At the r2SCAN meta-GGA level, ErRh2B2C (I4/mmm) shows a shear modulus G of 52 GPa and an E-modulus of 145 GPa.
According to Boltzmann equation in r2SCAN+U, with Sb's mass set to 53, MnVSbO6 (Pbcn) (temperature: 300, mass of: Sb, mass: 53.0) has a mean phonon Γ/ω at 300 K (r2SCAN+U BTE, atomic mass of one species altered) of 1.30 %, a relative coherence contribution to the lattice thermal conductivity at 300 K (BTE, r2SCAN+U, mass of one element modified) of 9.00 %, a relative contribution of four-phonon processes to the scattering of heat-carrying modes at 300 K, from the r²SCAN+U Boltzmann transport equation with the atomic mass of one element modified of 4.0 % and a mean free path Λ50 at which the normalised cumulative κ_lat reaches 0.5 (r²SCAN+U BTE, one element's mass modified, T = 300 K) of 31.6 nm.
According to r2SCAN+U, KCu5V3O13 (P-1) has a theoretical band gap of 1.81 eV.
According to r2SCAN meta-GGA, PaIn (P-6m2) has a formation energy from the elements of -0.13 eV atom⁻¹.
According to Boltzmann equation in r2SCAN, tetragonal CaGeN (No. 129) (remark: without scattering by electrons; metallic, and in good metals electrons carry most of the heat; the lattice part leaves out scattering by electrons, so may be too high) has an electronic part of the thermal conductivity (WF law, r2SCAN, 300 K) of 34.00 W/(m·K), a lattice thermal conductivity anisotropy ratio κ_max/κ_min at 300 K (BTE, r2SCAN) of 1.13, a lattice thermal conductivity along the least conductive direction at 300 K (BTE, r2SCAN) of 5.97 W/(m·K), a κl,avg (300 K, phonon BTE, r2SCAN) of 6.22 W/(m·K) and a mean phonon thermal conductivity κph at 300 K and 20 nm grain size calculated with the r2SCAN functional of 3.6 W/(m·K).
According to r2SCAN+rVV10, from the optical spectrum, hexagonal tantalum digermanide (TaGe2) (No. 180) has an ωp,intra of 3.85 eV.
According to r2SCAN meta-GGA, K2CdIn7 (P-4m2) has a r2SCAN superconducting coherence length in the clean limit of 1621 nm, a clean-limit London penetration depth (r2SCAN) of 53 nm, a λ⟨ω²⟩ (r2SCAN) of 46 meV², a logarithmic moment ω_log of the Eliashberg spectral function at the r2SCAN level of 7.5 meV and a pair-breaking current density in the absence of defects of 2.25 MA/cm².
According to Boltzmann equation in r2SCAN, tetragonal Sr2Sc2Ge2O (No. 139) has a Wigner coherence term as a fraction of the total lattice thermal conductivity at 300 K (r2SCAN, Boltzmann transport) of 2.05 % and a r2SCAN BTE mode-averaged phonon linewidth normalized by frequency at 300 K of 1.18 %.
According to r2SCAN meta-GGA, cubic GdZn2 intermetallic (No. 227) has a formation energy from the elements of -0.35 eV atom⁻¹.
At the r2SCAN meta-GGA level, hexagonal TmRh6Si4 (thulium rhodium silicide) (No. 187) shows a theoretical density of 9.51 g/cm3, a decomposition energy (negative if stable) of -37 meV/atom and a D(EF) of 0.32 per eV per atom.
According to r2SCAN meta-GGA, the (0001) surface plane of hexagonal Zr10In3Sb3 (zirconium indium antimonide) (No. 189) has a specific surface energy of 1.45 J/m^2.
At the Boltzmann equation in r2SCAN level, rhombohedral Nd3ScO6 (neodymium scandium oxide) (No. 148) shows a Wigner coherence term as a fraction of the total lattice thermal conductivity at 300 K (r2SCAN, Boltzmann transport) of 4.77 %, a lattice thermal conductivity anisotropy ratio κ_max/κ_min at 300 K (BTE, r2SCAN) of 1.15, a lattice thermal conductivity along the least conductive direction at 300 K (BTE, r2SCAN) of 7.59 W/(m·K), a mode-averaged phonon linewidth normalized by frequency at 300 K with the r2SCAN meta-GGA of 1.9 % and a r2SCAN direction-averaged lattice thermal conductivity κL at 300 K of 8.32 W/(m·K).
According to r2SCAN with the coupling to phonons, tetragonal CaAg2Ge2 (calcium silver germanide) (No. 139) has a Sommerfeld coefficient γ (r2SCAN, SOC-corrected where applicable) of 4.13 mJ/(mol K²).
According to r2SCAN meta-GGA, the (211) surface plane of cubic barium indium niobate (Ba2InNbO6) (No. 225) has a specific surface energy of 1.30 J/m^2.
At the r2SCAN meta-GGA level, Fe6Ga2Al (C2/m) shows a bulk modulus K of 156 GPa.
At the HSE06+D3 level, tetragonal AgIn2SbTe2 (No. 119) shows a theoretical lowest direct bandgap of 0.63 eV, a theoretical electronic band gap Eg with SOC included of 0.39 eV, a theoretical density of 6.04 g/cm3 and a decomposition energy (negative if stable) of 26 meV/atom.
At the Boltzmann equation in r2SCAN level, cubic Ag3ZrTe4 (silver zirconium telluride) (No. 215) (remark: without scattering by electrons; metallic, and in good metals electrons carry most of the heat; the lattice part leaves out scattering by electrons, so may be too high) shows a lattice thermal conductivity anisotropy ratio κ_max/κ_min at 300 K (BTE, r2SCAN) of 1.00, a lattice thermal conductivity along the least conductive direction at 300 K (BTE, r2SCAN) of 1.15 W/(m·K) and a κl,avg (300 K, phonon BTE, r2SCAN) of 1.15 W/(m·K).
According to phonons at Γ and the response to a field (r2SCAN+rVV10), monoclinic Na2ZrS3 (sodium zirconium sulfide) (No. 12) has a low-frequency dielectric constant used as input to AMSET of 16.8 and an effective phonon energy for polar optical scattering of 40 meV.
As measured, GdTl3 (Pm-3m) has a volume of 25.79 Å³/atom (diffraction). At the r2SCAN meta-GGA level, GdTl3 (Pm-3m) shows an atomic volume of 26.8 Å³/atom.
According to HSEsol, orthorhombic SrPbTi2O6 (strontium lead titanium oxide) (No. 38) has a formation energy from the elements of -2.91 eV atom⁻¹.
At the r2SCAN+rVV10 level, L10 silver antimony telluride shows a shear modulus G of 22 GPa and an E-modulus of 59 GPa.
According to anisotropic Eliashberg theory in r2SCAN, orthorhombic YSc2O4 (yttrium scandium oxide) (No. 63) has an anisotropic Eliashberg Tc (r2SCAN) of 0.2 K.
According to r2SCAN meta-GGA, orthorhombic Mn3Ni5 intermetallic (No. 65) has a formation energy from the elements of -0.22 eV atom⁻¹.
According to phonons alone in PBEsol, at 300 K, monoclinic Sc5HfN5 (scandium hafnium nitride) (No. 12) has an electronic mean free path ℓ at T = 300 K of 10.7 nm.